First-principles data

With r²SCAN, we obtain for YAu2 [I4/mmm] a heat of formation of -0.92 eV per atom. Measurements on it find a formation enthalpy of -253.8 kJ/mol (high-temperature direct synthesis calorimetry).
Calculations on half-Heusler HfCoSb [F-43m] with r2SCAN+rVV10 yield a heat of formation of -0.71 eV per atom.
Calculations on monoclinic WO2 [P21/c] with r2SCAN0 yield a heat of formation of -2.02 eV per atom. In the lab, it shows a formation enthalpy of -589.5 kJ/mol (monoclinic, 298 K).
Calculations on Ag2WO4 [Pnn2] with BEEF-vdW, with its ensemble's spread yield a heat of formation of -1.29 eV per atom. In experiments on Ag2WO4 (phase not stated), the formation enthalpy is -221.2 kcal/mol (298 K).